{"compound": "CoNi₃Ge₂", "space_group": "P4mm", "system": "(001) in-plane biaxial strain of +2.4%", "method": "PET-OMat-S (machine-learned potential)", "atomic volume [Å³/atom]": 12.7}
{"compound": "Ti₅WV₄", "space_group": "P4/mmm", "system": "under 4 GPa", "method": "optB86b-vdW", "density of states N(E) averaged over approximately E_F ± 0.2 eV [states/eV per atom]": 2.046}
{"compound": "Ba₂AgLiTe₂F₂", "space_group": "P4̄m2", "system": "+2.25% shear deformation between [001] and [100]", "method": "r2SCAN", "mean NN distance [angstrom]": 2.743, "distance from tellurium to the closest atom in its first coordination shell [angstrom]": 2.815, "distance from tellurium to the furthest atom in its first coordination sphere [angstrom]": 2.877}
{"compound": "CrIr", "space_group": "P4/mmm", "system": "constrained to the VIr lattice", "method": "PBEsol", "density of states N(E) averaged over approximately E_F ± 0.2 eV [states/eV per atom]": 1.049, "mean Fermi speed [10⁵ m/s]": 3.777, "Hill shear modulus [GPa]": 170.4, "VRH Young's modulus [GPa]": 418.1, "elastic tensor component C11 [GPa]": 527.9, "elastic tensor component C12 [GPa]": 61.42}
{"compound": "Ta₂O₅", "space_group": "C2/m", "system": "(010) in-plane biaxial strain of -2.25%", "method": "PBEsol", "m_e* [m0]": 0.67}
{"compound": "Cu₇Ag₂", "space_group": "P3̄1m", "method": "EAM (force field)", "elastic tensor component C44 [GPa]": 19.10, "VRH Poisson's ratio": 0.423, "v_L (polycrystal) [km/s]": 3.840, "S-wave velocity of the polycrystalline material [km/s]": 1.405, "Debye temperature Θ_D from the average sound velocity [K]": 200.2}
{"compound": "Sc3NbCo4", "space_group": "P4/mmm", "method": "PBEsol", "ΔH_f [eV/atom]": -0.29}
{"compound": "RuRh₄Si₅", "space_group": "Cmmm", "method": "PET-OMat-S (machine-learned potential)", "bulk modulus K [GPa]": 207}
{"compound": "ThMn₂Si₂", "space_group": "I4/mmm", "system": "parallel (FM) spin order", "method": "PBEsol", "magnetization M [μ_B/atom]": 0.68}
{"compound": "Pd₂CuSn", "space_group": "Fm3̄m", "method": "r2SCAN", "frequency of the lowest Γ-point optical mode (negative values denote imaginary frequencies) [cm⁻¹]": 123.8}
{"compound": "SnGeSi₃", "space_group": "C2/m", "method": "PBEsol", "ΔH_f [eV/atom]": 0.07}
{"compound": "Cu3NiSe2S2", "space_group": "Cmm2", "method": "PET-OMat-S (machine-learned potential)", "atomic volume [Å³/atom]": 19.7}
{"compound": "ScTiHf₂Pd₁₂", "space_group": "I4/mmm", "system": "uniaxial strain ∥ [100]: -1%", "method": "WC", "density of states N(E) averaged over approximately E_F ± 0.4 eV [states/eV per atom]": 0.162}
{"compound": "Cu", "space_group": "Fm-3m", "lab value": "volume 11.50 Å³/atom (diffraction)", "method": "AM05", "atomic volume [Å³/atom]": 11.2}
{"compound": "InTe-II", "system": "uniaxial strain ∥ [110]: +2%", "lab value": "unstrained InTe (tetragonal TlSe-type, I4/mcm): band gap 0.4 eV (77 K, scanning tunnelling spectroscopy)", "method": "r2SCAN+D3(BJ)", "calculated electronic band gap [eV]": 0.00}
{"compound": "Al₄BP₅", "space_group": "I4̄m2", "method": "r2SCAN", "directional harmonic mean hole mass ⟨1/m_h*⟩⁻¹ [m0]": 0.373}
{"compound": "MgHg₂ZnTe₄", "space_group": "R3m", "system": "R3m site ordering, fraction of unlike pairs = 20%", "method": "mBEEF", "remark": "doubtful: it includes the strain energy of another functional's geometry", "relative energy taking the R3m atomic ordering with 40% unlike-species pairs as zero [meV per atom]": 1.058}
{"compound": "ZrGeO₄", "space_group": "C2/m", "method": "r2SCAN", "onset of the high-absorption region (α ≥ 10/μm) [eV]": 5.119, "spectral reflectance at 589 nm [%]": 10.99, "real part of the complex refractive index at 589 nm": 1.992, "k at 589 nm": 0.000, "real part of the complex refractive index at 193 nm": 2.472, "k at 193 nm": 0.948}
{"compound": "Mg₃Hg₂STe₄", "space_group": "R3m", "system": "uniaxial strain ∥ [11̄00]: +2%", "method": "r2SCAN", "atomic volume [Å³/atom]": 32.4}
{"compound": "TiNiSi-type MnCoSi", "lab value": "ordered moment 3 μB (TiNiSi type, for Mn, approximate)", "method": "MS1", "density of states N(E) averaged over approximately E_F ± 0.4 eV [states/eV per atom]": 0.405, "degree of spin polarisation around E_F [%]": -36.40, "max. atomic spin moment m_s [Bohr magnetons]": 3.173}
{"compound": "ScRuZn5", "space_group": "P4/mmm", "system": "-2.4% biaxial strain in the (001) plane", "method": "HSE06", "calculated electronic band gap [eV]": 0.00}
{"compound": "Se", "space_group": "R3̄m", "system": "under 2 GPa", "lab value": "Se (grey (trigonal), P3121) at ambient pressure: band gap 1.8 eV", "method": "HSEsol", "calculated electronic band gap [eV]": 0.00}
{"compound": "InBi", "space_group": "P-6m2", "system": "-2% uniaxial strain along [0001]", "lab value": "unstrained InBi (P4/nmm): volume 29.88 Å³/atom (diffraction)", "method": "r2SCAN", "atomic volume [Å³/atom]": 29.5}
{"compound": "SiHBr₃", "space_group": "P6₃", "system": "under 4 GPa", "method": "HSE06+D3", "unit-cell parameter a [angstrom]": 6.734, "unit-cell parameter c [angstrom]": 5.969, "ρ [g cm⁻³]": 3.809, "mean NN distance [angstrom]": 1.891, "distance from silicon to the closest atom in its first coordination shell [angstrom]": 1.455, "distance from silicon to the furthest atom in its first coordination sphere [angstrom]": 1.455}
{"compound": "Cu₄CoSi₂S₇", "space_group": "C2", "method": "TASK", "remark": "not the ground state", "magnetization M [μ_B/atom]": 0.21}
{"compound": "Fe₂Rh₅Pt", "space_group": "I4/mmm", "method": "PET-OMat-S (machine-learned potential)", "ΔH_f [eV/atom]": -0.07}
{"compound": "Ho₂CN₂O₂", "space_group": "P3̄m1", "method": "PBEsol+SOC", "max. atomic spin moment m_s [Bohr magnetons]": 3.733, "maximum absolute site-resolved orbital moment m_orb [Bohr magnetons]": 3.442}
{"compound": "Hf₂TaCo₉", "space_group": "R3̄m", "system": "(0001) in-plane biaxial strain of +0.75%", "method": "PBEsol", "calculated electronic band gap [eV]": 0.00}
{"compound": "Mg4LaAl3", "space_group": "P4/mmm", "system": "-3% biaxial strain in the (100) plane, other dimensions held", "method": "revTPSS", "density of states N(E) averaged over approximately E_F ± 0.2 eV [states/eV per atom]": 0.359}
{"compound": "PbCd2SSe2", "space_group": "Imm2", "method": "vdW-DF2", "remark": "without LO-TO splitting", "highest Γ-point phonon frequency [cm⁻¹]": 231}
{"compound": "SrBi₂S₄", "space_group": "R3̄m", "method": "r2SCAN+D3(BJ)", "total energy with respect to the R3m structure [meV per atom]": -198.8}
{"compound": "NaHgF₃", "space_group": "R3c", "method": "HSE06", "m_e* [m0]": 0.49}